Computed values

compound & space group & observed & functional & remark & result \\
\hline
HfTi$_{2}$SiO$_{8}$ & Pmmm & - & mBJ & - & effective mass of electrons 1.03 m_0 \\
TiFeH2 & Cmmm & TiFeH2 (P2/m): volume 7.78 Å³/atom (diffraction) & DFT-PBE & doubtful & average volume per atom 7.5 Å³/atom \\